Simulation summary

When W3MoSe6Te2 [P3m1] is calculated with GLLB-SC, the computed band-gap energy is 0.97 eV.
When HfTe2 [P-3m1] (+3.6% equibiaxial strain in (0001)) is calculated with PBE+D3(BJ), the N(E) within ~0.2 eV of EF is 0.232 states/eV per atom, the average Fermi velocity is 4.034 10⁵ m/s, the total energy per atom referenced to zero strain is 18.33 meV atom⁻¹ and the ⟨σ∥⟩ (tension positive) is 2.756 GPa.
When CoZrH3 [Cmcm] (ferromagnetic order) is calculated with DFT (LDA) (remark: doubtful: it includes the strain energy of another functional's geometry), the ΔHf is -0.61 eV per atom.
When HfZr2TiSe8 [Amm2] is calculated with DFT-PBE, the D_calc is 4.859 g/cc, the mean distance to the closest neighbouring atom is 2.576 angstrom, the a-axis length is 3.746 angstrom, the unit cell dimension b is 10.57 angstrom, the c is 17.96 angstrom and the mean bond length between the Se site and its 2 nearest neighbours is 2.613 angstrom.
When Pt2HgTe3 [P-3m1] is calculated with MACE-MPA-0 (machine-learned potential), the V/N is 26.2 Å3/atom.
When a sheet of Sb2S3 is calculated with DFT-PBEsol, the mean distance to the closest neighbouring atom is 2.696 angstrom, the thickness between the outermost atoms is 6.471 angstrom, the a-axis length is 3.865 angstrom and the mean radius of the first coordination shell around the sulfur site is 2.760 angstrom.
When AgCuAl3 [P3m1] is calculated with PET-OMat-S (machine-learned potential), the ΔHf is -0.06 eV per atom.
We ran PET-OMat-S (machine-learned potential) on CsCl-type RuSi [Pm-3m] (+2% equibiaxial strain in (001)) and found that its total energy per atom referenced to zero strain is 16.77 meV atom⁻¹ and its ⟨σ∥⟩ (tension positive) is 10.33 GPa.
When a sheet of SnGeBi4Se8 (-1.2% biaxial strain in its plane) is calculated with SCAN (remark: doubtful), the E_vac − E_VBM is 5.81 eV.
We ran DFT (LDA) on SnGe [F-43m] (at 4.5 GPa) and found that its V/N is 26.3 Å3/atom.
We ran rev-vdW-DF2 on AlB2N3 [R-3c] and found that its a-axis length is 4.699 angstrom, its c is 19.42 angstrom, its D_calc is 2.431 g/cc and its mean distance to the closest neighbouring atom is 1.520 angstrom.
We ran HSE06@PBE on wurtzite CdSe [P6_3mc] and found that its computed minimum vertical band gap is 1.451 eV. Measurements on it find a band gap of 1.74 eV (300 K).
When CdHgSe2 [P-4m2] is calculated with RPBE, the V/N is 31.8 Å3/atom.
When Na2Cr9O19 [C2/m] is calculated with PBE+U, the total magnetic moment per atom is 0.60 μ_B/atom.
When wurtzite AlAs [P6_3mc] is calculated with DFT-PBEsol, the energy relative to zinc blende is 4.70 meV atom⁻¹.
When Cs2SiP2 [Ibam] is calculated with DFT-PBEsol, the a-axis length is 7.382 angstrom, the unit cell dimension b is 14.07 angstrom, the c is 6.143 angstrom, the D_calc is 3.704 g/cc, the mean distance to the closest neighbouring atom is 2.745 angstrom and the shortest Si nearest-neighbour distance is 2.280 angstrom. As measured, it has a = 14.127, b = 7.462, c = 6.196 Å (published cell from J. Less-Common Met. 175, on the paper's own axes).
When MnFePtNi [Pmmm] is calculated with SevenNet-l3i5 (machine-learned potential) (remark: without LO-TO splitting), the highest phonon wavenumber at q = 0 (without LO–TO splitting) is 230 cm⁻¹.
When ReGe2 [C2/m] is calculated with DFT-PBEsol, the a-axis length is 9.066 angstrom, the unit cell dimension b is 3.169 angstrom, the c is 7.493 angstrom, the D_calc is 11.58 g/cc, the mean distance to the closest neighbouring atom is 2.533 angstrom and the conventional unit cell angle β is 118.0 °.
When YNbO4 [Cmmm] (at a pressure of 3 GPa) is calculated with DFT-PBEsol, the longest O–X distance (X = first-shell neighbor) is 2.038 angstrom and the relative volume change is -1.623 %.
We ran DFT-PBEsol on Tl3VSe4 [I-43m] and found that its harmonic mean of the directional hole effective masses is 0.783 mₑ.
When O3-NaCoO2 [R-3m] (+2% uniaxial strain along [1-100]) is calculated with DFT-PBEsol (remark: doubtful), the computed band-gap energy is 0.74 eV.
We ran DFT-r2SCAN on InCoAu2Sn2 [Immm] (remark: doubtful: it relaxed to a cell whose proportions differ from the given one's by over 8%) and found that its total magnetic moment per atom is 0.23 μ_B/atom.
When TiNbO4 [I-4m2] is calculated with DFT-PBEsol, the a-axis length is 3.902 angstrom, the c is 9.569 angstrom, the D_calc is 4.668 g/cc, the mean distance to the closest neighbouring atom is 1.988 angstrom, the shortest Nb nearest-neighbour distance is 1.987 angstrom and the longest Nb–X distance (X = first-shell neighbor) is 2.012 angstrom.
We ran PBE+D3(BJ) on BiTeCl [P63mc] (+1.5% biaxial strain in the (0001) plane) (remark: doubtful) and found that its direction-averaged optical dielectric constant is 9.562 and its mean long-wavelength refractive index is 3.092.
We ran SCAN on Pb2Ru2O5 [P4/mmm] and found that its computed band-gap energy is 0.00 eV.
We ran PET-OMat-S (machine-learned potential) on Si3Ge8C [Pm] (remark: without LO-TO splitting) and found that its highest phonon wavenumber at q = 0 (without LO–TO splitting) is 574 cm⁻¹.
When kesterite Cu2ZnSnS4 (-2.4% equibiaxial strain in (001)) is calculated with PET-OMat-S (machine-learned potential), the V/N is 19.9 Å3/atom. In the lab, unstrained Cu2ZnSnS4 (I-4) shows a volume of 20.02 Å³/atom (293 K, diffraction).
We ran DFT-PBEsol on CrSb [Pnma] (at a pressure of 10 GPa) and found that its D_calc is 8.268 g/cc, its mean distance to the closest neighbouring atom is 2.564 angstrom and its shortest interatomic distance involving Cr is 2.564 angstrom. As measured, CrSb (P63/mmc) at ambient pressure has a density of 7.11 g/cm³.
We ran MACE-MPA-0 (machine-learned potential) on RbNdTe2 [R-3m] and found that its V/N is 40.5 Å3/atom. When RbNdTe2 (R-3m) is measured, the volume is 38.70 Å³/atom (diffraction).
When Ti5CN4 [C2/m] is calculated with GFN1-xTB (tight binding), the minimum optical phonon frequency ω_min at the Γ point (imaginary modes negative) is 134.7 cm⁻¹.
When Fe3Si [Fm-3m] is calculated with DFT (LDA), the N(E) within ~0.2 eV of EF is 0.809 states/eV per atom, the average Fermi velocity is 2.393 10⁵ m/s, the spin polarisation near the Fermi level is -8.55 % and the maximum site-projected spin moment is 2.490 Bohr magnetons. In the lab, it shows an ordered moment of 2.4 μB (for Fe).
When corundum-type In2O3 [R-3c] (+1.5% uniaxial deformation along [0001]) is calculated with DFT-PBEsol (remark: doubtful), the harmonic mean of the directional hole effective masses is 1.611 mₑ.